Computed values

Formula, Symmetry, System, Theory, Remark, Result, experimental value
AlYS3, C2/c, -, r2SCAN+rVV10, -, compression modulus 63 GPa, -
Pt17Mg32, P-4m2, -, DFT (r2SCAN), -, density ρ 7.83 g/cm^3; formation energy with respect to competing phases 30 meV atom⁻¹; cohesion energy 3.81 eV per atom; density of states at the Fermi energy 0.32 per eV per atom, -
VMn6Si11O30, P-1, -, r2SCAN+U, -, density ρ 4.10 g/cm^3; formation energy with respect to competing phases 68 meV atom⁻¹, -
LiF, P63/mmc, -, "TDDFT on the F centre (PBE0, in an embedded cluster)", -, TDDFT mean energy of the F-centre absorption band 5.34 eV; photon energy hν of the lowest F-centre band component (TDDFT) 5.22 eV; F-band splitting from TDDFT 0.18 eV, -
BiZrMg, P4/nmm, -, r2SCAN+rVV10, -, volume 23.7 Å^3/atom, -
Nb2SiTe4, P21/c, -, DFT (r2SCAN), -, density ρ 6.25 g/cm^3; formation energy with respect to competing phases -28 meV atom⁻¹; cohesion energy 4.36 eV per atom, -
Nb5TiC4, C2/m, -, DFT (r2SCAN), -, formation enthalpy -0.66 eV per atom, -
ScHf2Ti6N9, R-3, -, DFT (r2SCAN), -, modulus of elasticity in shear 189 GPa; Young's modulus (Y) 460 GPa, -
AuPt2Se6, R-3, -, "a learned potential, on a structure that the potential relaxed and DFT didn't", -, "volume after relaxation with a machine-learning interatomic potential instead of DFT 19.90 Å^3/atom; MLIP formation energy (MLIP-relaxed structure, no DFT relaxation) -0.228 eV per atom; MLP-predicted formation energy with respect to competing phases for a structure relaxed by the MLP only, without DFT 55 meV atom⁻¹", -
La3NTe3, Pnma, -, r2SCAN+rVV10, -, volume 31.3 Å^3/atom, -
Pt2Si, I4/mmm, -, r2SCAN+rVV10, -, modulus of elasticity in shear 78 GPa; Young's modulus (Y) 211 GPa, -
zinc blende BeTe, -, -, "HSE06 with spin-orbit coupling where it matters, averaged at 300 K, over all directions", -, average hole effective mass (HSE06) 0.37 mₑ, -
YBiO4, P4/nbm, (111) surface, r2SCAN+rVV10, a learned potential puts a cut that couldn't be used 0.09 J/m² lower, IE (semilocal DFT) 7.48 eV; electron affinity χ from a semilocal functional 5.93 eV, -
ReNaO3, P21/m, -, DFT (r2SCAN), -, formation enthalpy -1.84 eV per atom, -
Ta5WCrC5, P4/nmm, -, DFT (r2SCAN), -, modulus of elasticity in shear 192 GPa; Young's modulus (Y) 465 GPa, -
(100)-oriented Nb2KO4 surface, Pmma, -, DFT (r2SCAN), -, surface energy γ 0.41 J/m2, -
Cr5Mn2SbO12, P-3m1, -, DFT (r2SCAN), -, compression modulus 180 GPa, -
(111)-oriented AlBa3O3NHF surface, Cmce, -, band alignment in G0W0 (on r2SCAN's bands), about 0.9 eV less on a face of like energy, ionisation potential of the most stable crystal face from one-shot GW 5.59 eV; G0W0 electron affinity -0.11 eV, -
Nb12Ta6LiC15S6, P31m, -, DFT (r2SCAN), -, volume 13.0 Å^3/atom, -
Sr2ZrSiO6, Fm-3m, (311) surface, DFT (r2SCAN), -, surface energy γ 1.28 J/m2, -
(111)-oriented SiTe2 surface, I-43m, -, DFT (r2SCAN), -, surface energy γ 0.28 J/m2, -
Sb8O9, R3m, -, r2SCAN+rVV10, -, formation enthalpy -1.17 eV per atom, -
MoTe2, P-62c, -, r2SCAN+D4, -, sliding barrier ΔE_slide 0.23 meV/Å²; interlayer sliding barrier (at the harder gap if there are two) 0.23 meV/Å², -
SnSc2MgN4, I4/mmm, -, DFT (r2SCAN), -, formation enthalpy -1.25 eV per atom, -
(001)-oriented MoNbSe surface, P4/nmm, -, rev-vdW-DF2, -, E_vac − E_F 4.20 eV, -
YNaCs2H6, Fm-3m, -, "PBEsol ΔSCF, scaled to measurement", -, estimated lowest 4f→5d absorption energy of Ce³⁺ 2.45 eV, -
BeAg2SiSe4, I-4, -, r2SCAN+rVV10, -, compression modulus 64 GPa, -
CdGeN2, Pna21, -, r2SCANh, -, net magnetization 0.00 μ_B/atom, -
ThBe4N4, I422, -, DFT (r2SCAN), -, net magnetization 0.00 μ_B/atom, -
(010)-oriented MoPt2-type Pt2V surface, -, -, DFT (r2SCAN), -, surface energy γ 2.19 J/m2, -
SiO2, R-3m, -, DFT (r2SCAN), -, ion-clamped dielectric constant (r²SCAN) 2.11, SiO2 (amorphous): electronic permittivity 2.25
(111)-oriented Ga2NiLa surface, Cmcm, no spin, DFT (r2SCAN), -, E_vac − E_F 3.64 eV, -